Computed values

G₀W₀@r²SCAN gives Ba2Ta2O7 (Cmcm) a calculated lowest direct QP bandgap (G0W0, before subtracting the exciton binding energy) of 4.93 eV.

r2SCAN predicts that the (111) surface of TiCr2 (Fd-3m) (no spin) has a surface energy γ of 3.41 J/m^2.

HSE06 gives CuPt-ordered Ga2AsP (R3m) a calculated minimum vertical gap between the valence and conduction bands of 1.81 eV, a calculated band-gap energy (incl. SOC) of 1.71 eV, a D$_{calc}$ of 4.71 g/cm3 and a signed distance to the hull of all other phases (positive above) of 11 meV atom⁻¹. Experiment gives Ga2AsP (alloy, F-43m) a band gap of 2.0 eV (300 K). Experiment gives GaP0.5As0.5 (alloy, F-43m) a smallest direct gap of 2.04 eV (polycrystal, 1e+17 carriers per cm³, 300 K, electroreflectance).

r2SCAN gives the (110) surface of Ca3Ga2N4 (C2/c) a surface energy γ of 1.22 J/m^2.

r²SCAN, without spin-orbit coupling, over all directions gives ScAlCO (P6$_3$mc) an electron effective mass m* of 0.65 m_0.

r²SCAN+rVV10 gives YScSe$_3$ (Cmcm) an incompressibility of 78 GPa.

r2SCAN gives MgAs$_2$O$_6$ (P$\bar{3}$1m) a κ$_{ph}$,a (300 K, r2SCAN BTE) of 24.81 W/m-K, a component of the lattice thermal conductivity tensor along b at 300 K (DFT-r2SCAN, BTE) of 24.81 W/m-K, a r2SCAN BTE lattice thermal conductivity along c at 300 K of 9.37 W/m-K, a phonon mean-free-path at a normalised accumulated thermal conductivity of 0.5 at 300 K (Peierls–Boltzmann equation, r²SCAN) of 44.4 nm, an isotropic average of the lattice thermal conductivity tensor at 300 K without isotopic disorder (phonon Boltzmann equation, r2SCAN meta-GGA) of 19.84 W/m-K and a four-phonon (4ph) share of scattering among the phonons responsible for heat transport at 300 K from the Peierls–Boltzmann equation in r2SCAN of 3.9 %.

r2SCAN predicts that Ag$_2$CrF$_8$ (111) (P$\bar{1}$) has a surface energy γ of 0.10 J/m^2.

Boltzmann transport with scattering in proportion to the density of states (r²SCAN's bands fitted to HSE06's, with spin-orbit coupling) predicts that CuGePS (R3m) (temperature: 600, bands: hse06) has a thermopower of the undoped material at 600 K with DOS-proportional scattering of -313 uV/K.

Boltzmann equation in r²SCAN predicts that MgNb$_4$O$_{10}$ (P1) has a relative coherence contribution to the lattice thermal conductivity at 300 K (r2SCAN) of 6.61 %, a max/min LTC anisotropy at 300 K (DFT-r2SCAN + BTE) of 1.45, a κ$_{lat}$ along the lowest-conductivity axis (T = 300 K, BTE, r²SCAN) of 5.11 W/m-K, a r2SCAN average phonon linewidth-to-frequency ratio at 300 K of 1.7 % and an isotropic average of the lattice thermal conductivity tensor at 300 K (Boltzmann transport, r2SCAN meta-GGA) of 6.05 W/m-K.

r2SCAN gives Au4Al3 (I4/mmm) a TDDFT absorption depth at 30.4 nm of 13.8 nm, a TDDFT absorption depth at 58.4 nm of 11.5 nm, a TDDFT reflectance at 30.4 nm of 1.04 % and a TDDFT reflectance at 58.4 nm of 6.8 %.

strained cells' levels (r²SCAN, without spin-orbit coupling) gives Ga$_2$SiS (I$\bar{4}$2d) a valence-band deformation potential of 1.2 eV.

r2SCAN predicts that Mn$_{12}$Ge$_5$ (0001) (R32) has a surface energy γ of 1.47 J/m^2.

r²SCAN+rVV10 gives Bi$_4$O$_4$Se$_3$ (Cm) a D$_{calc}$ of 8.81 g/cm3, a signed distance to the hull of all other phases (positive above) of 55 meV atom⁻¹ and a cohesive energy E$_c$ of 3.66 eV/atom.

r2SCAN predicts that ZrTaC2 (R-3m) has an unscreened plasma frequency ω$_p$ from the r²SCAN functional of 6.23 eV, a r2SCAN resistivity of a square wire of width 8 nm at 300 K of 30.5 μΩ·cm, a r2SCAN electron-phonon resistivity at 77 K in the Ziman approximation of 1.90 μΩ·cm, a r2SCAN Drude scattering time τ at 300 K of 7.2 fs, a phonon-limited (1/ρ)(dρ/dT) at T = 300 K from r2SCAN of 0.448 % per K and a maximum-to-minimum directional resistivity ratio of 1.15.

r²SCAN+rVV10 gives La3Bi7 (Cmmm) a volume per atom of 31.5 Å3/atom.

r²SCAN+U gives CuMnO$_2$ (C2/m) a D$_{calc}$ of 5.39 g/cm3 and a signed distance to the hull of all other phases (positive above) of -27 meV atom⁻¹. In the lab, it shows a density of 5.3 g/cm³ (crednerite).

HSE06 predicts that Ag2FeSnS4 (I-4) has a calculated band gap E$_g$ of 1.66 eV.

r2SCAN gives VFe (211) (Pm$\bar{3}$m) a workfunction of 4.04 eV.

r2SCAN gives HfZrTi$_2$Sb$_2$ (110) (I4mm) a surface energy γ of 1.30 J/m^2.

r²SCAN, for the best-conducting or the mean polarisation predicts that Ni$_4$GeSi$_3$ (P2$_1$/m) (remark: above a zero of ε1 at 1.25 eV that is too damped to count) has a lowest plasmon energy (best-conducting or mean polarization) of 20.50 eV.

optB86b-vdW gives Si$_2$Se (Cmcm) a D$_{calc}$ of 3.27 g/cm3, a signed distance to the hull of all other phases (positive above) of 45 meV atom⁻¹ and a DOS at the Fermi level of 0.03 per eV per atom.

r2SCAN predicts that AgAuS (P2$_1$/m) has a net magnetic moment μ of 0.00 Bohr magnetons per atom.

r2SCAN predicts that HoTaO$_4$ (010) (C2/c) (remark: 4f levels left out) has a VBM depth below vacuum of 7.95 eV.